DFT results

MACE-MPA-0 (machine-learned potential) run on PbB2SnO6 in R-3 (remark: without LO-TO splitting) finished: highest zone-center phonon = 1157 cm⁻¹
GGA-PBE run on ReO3-type WO3 (remark: without LO-TO splitting) finished: highest zone-center phonon = 555 cm⁻¹
Tersoff (force field) run on ordered Si0.375Ge0.625 in P-43m (remark: without LO-TO splitting) finished: highest zone-center phonon = 439 cm⁻¹
revPBE run on 2H-Ag (remark: without LO-TO splitting) finished: highest zone-center phonon = 168 cm⁻¹
GGA-PBEsol run on GaAlO3 in R-3c (remark: without LO-TO splitting) finished: highest zone-center phonon = 711 cm⁻¹
GGA-PBEsol run on wurtzite AlN in P6_3mc (remark: without LO-TO splitting) finished: highest zone-center phonon = 712 cm⁻¹; vs measured: AlN (F-43m): highest zone-centre phonon = 646 cm⁻¹ (film, infrared spectroscopic ellipsometry)
GGA-PBE run on IrCuAl2 in P4/mmm, under biaxial strain of -3% in the (100) plane (remark: without LO-TO splitting) finished: highest zone-center phonon = 377 cm⁻¹
vdW-DF-cx run on rocksalt TiC (remark: without LO-TO splitting) finished: highest zone-center phonon = 538 cm⁻¹
PET-MAD-S 1.6+D3(BJ) (machine-learned potential) run on Sb2Te3 in R-3m (remark: without LO-TO splitting) finished: highest zone-center phonon = 179 cm⁻¹; vs measured: highest zone-centre phonon = 165 cm⁻¹ (rhombohedral, Raman spectroscopy)
GGA-PBEsol run on sinoite (Si2N2O), uniaxial strain ε = -1% along [001] (remark: without LO-TO splitting) finished: highest zone-center phonon = 1059 cm⁻¹
MACE-MPA-0 (machine-learned potential) run on Fe3MnPt3Ni5 in Pmmm (remark: without LO-TO splitting) finished: highest zone-center phonon = 255 cm⁻¹
SevenNet-0 (machine-learned potential) run on Fe2Co3Mn3 in R-3m (remark: without LO-TO splitting) finished: highest zone-center phonon = 229 cm⁻¹
GGA-PBE run on GaInAsBi in R3m, at the lattice parameters of GaInAsSb (remark: without LO-TO splitting) finished: highest zone-center phonon = 236 cm⁻¹
GGA-PBEsol run on NaZnP in P63mc (remark: without LO-TO splitting) finished: highest zone-center phonon = 335 cm⁻¹
GGA-PBEsol run on diamond cubic Si in Fd-3m (remark: without LO-TO splitting) finished: highest zone-center phonon = 509 cm⁻¹; vs measured: highest zone-centre phonon = 520 cm⁻¹ (diamond cubic, single crystal, micro-Raman)
PET-OMat-S (machine-learned potential) run on ordered ZrSi0.75Ge0.25 in P2/m (remark: without LO-TO splitting) finished: highest zone-center phonon = 355 cm⁻¹